According to r²SCAN, NaIr2Si2 (I4/mmm) has an enthalpy of formation of -0.68 eV per atom.

At the r2SCAN+rVV10 level, Ba2HfS4 (I4/mmm) shows an enthalpy of formation of -2.26 eV per atom.

According to r²SCAN, W2O3(BO3)2 (Pc) has an enthalpy of formation of -2.36 eV per atom.

According to r²SCAN, Cs2LiVO4 (Cmc21) has an enthalpy of formation of -2.45 eV per atom.

As measured, Cs2O (R-3m) has a formation enthalpy of -346 kJ/mol (hexagonal, 298 K). At the HSE level, Cs2O (R-3m) shows an enthalpy of formation of -0.91 eV per atom.

According to r2SCAN+rVV10, Sr2AgPI2 (P63/mmc) has an enthalpy of formation of -1.39 eV per atom.

According to r²SCAN, Y2RuSi2 (C2/m) has an enthalpy of formation of -0.92 eV per atom.

According to r²SCAN, KMgP (P4/nmm) has an enthalpy of formation of -0.81 eV per atom.

According to rev-vdW-DF2, Ca2Sn2S3I2 (P-3m1) has an enthalpy of formation of -1.25 eV per atom.

At the r2SCAN+rVV10 level, NaBaP (P-62m) shows an enthalpy of formation of -0.99 eV per atom.

When P2S (phase not stated) is measured, the formation enthalpy is -0.1796 eV/atom (298 K). According to r2SCAN+rVV10, P2S (C2221) has an enthalpy of formation of 0.00 eV per atom.

At the r2SCAN+D4 level, LuBi2ScO6 (R3) shows an enthalpy of formation of -2.59 eV per atom.

At the r2SCAN+rVV10 level, elpasolite Cs2NaFeCl6 shows an enthalpy of formation of -1.92 eV per atom.

At the r²SCAN level, InCrGeS4 (P2/m) shows an enthalpy of formation of -0.59 eV per atom.

As measured, YBi (Fm-3m) has a formation enthalpy of -44 kcal/mol, or -0.954 eV/atom (NaCl type). At the r2SCAN+rVV10 level, rock-salt YBi (Fm-3m) shows an enthalpy of formation of -1.14 eV per atom.

Experiment gives Cd(OH)Cl (P63mc) a formation enthalpy of -498 kJ/mol, or -1.29 eV/atom (powder, 298 K, observed value from the National Bureau of Standards thermochemical tables). According to r2SCAN+D4, Cd(OH)Cl (P63mc) has an enthalpy of formation of -1.32 eV per atom.

At the r2SCAN+rVV10 level, Na2LiI3Br2 (C2/m) shows an enthalpy of formation of -1.20 eV per atom.

According to r2SCAN+rVV10, Li9Br7Cl2 (Fm-3m) has an enthalpy of formation of -1.81 eV per atom.

According to r²SCAN, CaNi3Zn2 (P6/mmm) has an enthalpy of formation of -0.25 eV per atom.

According to r2SCAN+rVV10, Hf5NiSb3 (P63/mcm) has an enthalpy of formation of -0.61 eV per atom.

At the r²SCAN level, DySbOS2 (Pmn21) shows an enthalpy of formation of -1.91 eV per atom.

According to r2SCAN+rVV10, K2Ni3Te4 (Fmmm) has an enthalpy of formation of -0.50 eV per atom.

At the r²SCAN level, YRhO3 (Pnma) shows an enthalpy of formation of -2.44 eV per atom.

At the r2SCAN+rVV10 level, MgGa2Te4 (I-4) shows an enthalpy of formation of -0.57 eV per atom.